Within PBEsol, Cu5NiSn3Sb3 (space group R3) is found to have a bulk modulus B0 of 97 GPa.
BeZn2CdTe4 (space group P-42m) was studied in PBEsol, where its bulk modulus B0 equals 50 GPa.
Ca2Al3Ge (space group P-6m2) was studied in PBEsol, where its bulk modulus B0 equals 44 GPa.
Within PBEsol, InGa3N2As2 (space group P3m1) is found to have a bulk modulus B0 of 88 GPa.
Be4CdS5 (space group I-4m2) was studied in PBEsol, where its bulk modulus B0 equals 88 GPa.
SrRhSi6 (space group P4/mmm) was studied in PBEsol, where its bulk modulus B0 equals 109 GPa.
Within PET-OMat-S (machine-learned potential), Y2ZrC2N (space group C2/m) is found to have a bulk modulus B0 of 157 GPa.
MgTaRuIr (space group F-43m) was studied in r²SCAN, where its bulk modulus B0 equals 234 GPa.
RhCu2Al4 (space group Cmmm) was studied in PBEsol, where its bulk modulus B0 equals 140 GPa.
Sc2GeO (space group P6_3/mmc) was studied in HSE06, where its bulk modulus B0 equals 128 GPa.
TiMnRhGe (space group F-43m) was studied in LDA, where its bulk modulus B0 equals 245 GPa.
ZrTiCu2Si4 (space group P4mm) was studied in PBEsol, where its bulk modulus B0 equals 144 GPa.
CdHg3ZnSe5 (space group Imm2) was studied in Stillinger-Weber (force field), where its bulk modulus B0 equals 54 GPa.
Within r²SCAN, Sc4YN5 (space group I4/m) is found to have a bulk modulus B0 of 199 GPa.
Ca3In6BiSb2 (space group C2/m) was studied in PET-OMat-S (machine-learned potential), where its bulk modulus B0 equals 37 GPa.
Fr2TlInCl6 (space group Fm-3m) was studied in PBEsol+D3(BJ)-ATM+SOC, where its bulk modulus B0 equals 25 GPa.
NbVCo10 (space group C2/m) was studied in MACE-MPA-0 (machine-learned potential), where its bulk modulus B0 equals 196 GPa.
RaPbSeO6 (space group P312) was studied in PET-MAD-S 1.6 (machine-learned potential), where its bulk modulus B0 equals 82 GPa.
Within PET-MAD-S 1.6 (machine-learned potential), HfTaCu (space group I4mm) is found to have a bulk modulus B0 of 143 GPa.
Within PBEsol, Cd2Al (space group P-62m) is found to have a bulk modulus B0 of 58 GPa.
Ga2AlBN4 (space group P-42m) was studied in SOGGA, where its bulk modulus B0 equals 229 GPa.
MgTiCu4 (space group F-43m) was studied in PBEsol, where its bulk modulus B0 equals 132 GPa.
Within PET-OMat-S (machine-learned potential), LaFeF6 (space group Fm-3m) is found to have a bulk modulus B0 of 74 GPa.
Ra4As3PH4 (space group R3m) was studied in PBEsol, where its bulk modulus B0 equals 30 GPa.
Within PBEsol, MgYScPt2 (space group I-4m2) is found to have a bulk modulus B0 of 105 GPa.
CsZn4P2As (space group P4/mmm) was studied in MACE-MPA-0+D3(BJ) (machine-learned potential), where its bulk modulus B0 equals 39 GPa.
PdIn2 (space group P4/mmm) was studied in AM05, where its bulk modulus B0 equals 79 GPa.
Within PBEsol, Sc6GaN7 (space group I4/mmm) is found to have a bulk modulus B0 of 212 GPa.
Within PET-OMAD-S (machine-learned potential), ordered Ti2Si0.5Sn0.5 (space group C2/m) is found to have a bulk modulus B0 of 125 GPa.
Pd6In3Hf2Ga (space group Cmmm) was studied in PBEsol, where its bulk modulus B0 equals 144 GPa.
Within PBEsol, K2MgGeO4 (space group I-4) is found to have a bulk modulus B0 of 57 GPa.
Os2B3 (space group P6_3/mmc) was studied in r²SCAN, where its bulk modulus B0 equals 360 GPa. Experiment gives it a bulk modulus of 396 GPa (equation of state).